Calculated properties

Cs2PdI6 (Fm-3m) | DFT (PBE) (remark: without LO-TO splitting) | highest Γ-point phonon frequency: 193 1/cm
Na<sub>2</sub>SO<sub>4</sub>-III | r2SCAN meta-GGA (remark: without LO-TO splitting) | highest Γ-point phonon frequency: 1202 1/cm [observed: Na2SO4 (thenardite, Fddd): highest zone-centre phonon 1154 cm⁻¹ (Raman spectroscopy)]